Na6Mo10O33 (P-1): calculated and measured properties

Volume
- calculated, r2SCAN0: 13.55 Å³/atom
- calculated, DFT-r2SCAN: 13.78 Å³/atom
- expt.: 13.54 Å³/atom (diffraction)